How well do first-principles methods describe C12H8FeN2 (P21/m)?

Volume: expt.: 10.34 Å³/atom (120 K, diffraction) | calculated: r2SCAN+rVV10 9.83 Å³/atom